{"compound": "(110) B2 AlCo surface", "space_group": "Pm3̄m, No. 221", "system": "22.2 Å film", "method": "DFT-PBE", "E_vac − EF [eV]": 4.87}
{"compound": "rock-salt HfC", "space_group": "Fm-3m", "system": "(001) surface, 13.9 Å film", "method": "DFT-r2SCAN", "E_vac − EF [eV]": 4.11, "observed": "HfC (Fm-3m): work function = 3.3 eV (approximate value)"}
{"compound": "V2MnFe", "space_group": "P4/mmm", "system": "(110) surface, 8.0 Å film", "method": "DFT-PBEsol", "E_vac − EF [eV]": 4.80}
{"compound": "ZrS", "system": "(110) film, about 8 Å thick", "method": "DFT-PBEsol", "E_vac − EF [eV]": 3.16}
{"compound": "(101̄0) hexagonal InPtLa surface", "space_group": "P6̄2m, No. 189", "system": "20.2 Å film", "method": "DFT-PBE", "E_vac − EF [eV]": 2.93}
{"compound": "(101) CuAl2-type In₂Ag surface", "system": "6.7 Å film", "method": "DFT-PBE", "E_vac − EF [eV]": 3.97}
{"compound": "(110) tetragonal CoPtFeMn surface", "space_group": "P4mm, No. 99", "system": "6.1 Å film", "method": "DFT-PBE", "E_vac − EF [eV]": 4.76}
{"compound": "(001) tetragonal Pd₄S surface", "space_group": "P4̄2₁c, No. 114", "system": "11.1 Å film", "method": "DFT-r2SCAN", "E_vac − EF [eV]": 4.69}
{"compound": "CuSe2", "space_group": "Pnnm", "system": "(100) surface, 12.4 Å film", "method": "optB88-vdW", "E_vac − EF [eV]": 5.17}
{"compound": "(010) orthorhombic NiCoGeSi surface", "space_group": "Pmc2₁, No. 26", "system": "17.2 Å film", "method": "DFT (LDA)", "E_vac − EF [eV]": 4.67}
{"compound": "RhNiAl2", "space_group": "P4/mmm", "system": "(110) surface, 8.4 Å film", "method": "DFT-PBEsol", "E_vac − EF [eV]": 4.86}
{"compound": "monoclinic Sn₂TiSe₆", "space_group": "C2/m, No. 12", "system": "two-dimensional structure, 2 layers", "method": "r2SCAN+rVV10", "E_vac − EF [eV]": 5.85}
{"compound": "(0001) alpha-Co surface", "space_group": "P6₃/mmc, No. 194", "system": "11.9 Å film", "method": "DFT-PBEsol", "E_vac − EF [eV]": 5.11, "observed": "work function = 5.1 eV (hcp, (0001) face, 300 K, photoemission)"}
{"compound": "Bi", "system": "(11-20) film, about 14 Å thick", "method": "DFT-PBEsol", "E_vac − EF [eV]": 3.93}
{"compound": "(001) rock salt ZrC surface", "system": "14.1 Å film", "method": "DFT-PBE", "E_vac − EF [eV]": 3.98, "observed": "ZrC (Fm-3m): work function = 3.8 eV"}
{"compound": "(100) orthorhombic Al₃Cu₂Ir surface", "space_group": "Cmmm, No. 65", "system": "6.3 Å film", "method": "DFT-r2SCAN", "E_vac − EF [eV]": 4.66}